Computed values

Cs2TeSe3 [Cm]; r²SCAN+rVV10; E$_{form}$: -0.84 eV per atom
rubidium germanium chloride [No. 33]; r2SCAN meta-GGA; V/N: 31.7 A^3/atom; vs lab value: RbGeCl3 (P21/m): volume 30.86 Å³/atom (diffraction)
BaSr$_4$CaO$_6$ [No. 47]; r2SCAN meta-GGA; m$_e$*: 0.57 m_0
CsNa$_4$Bi$_4$ [No. 123]; r²SCAN+rVV10; E$_{form}$: -0.29 eV per atom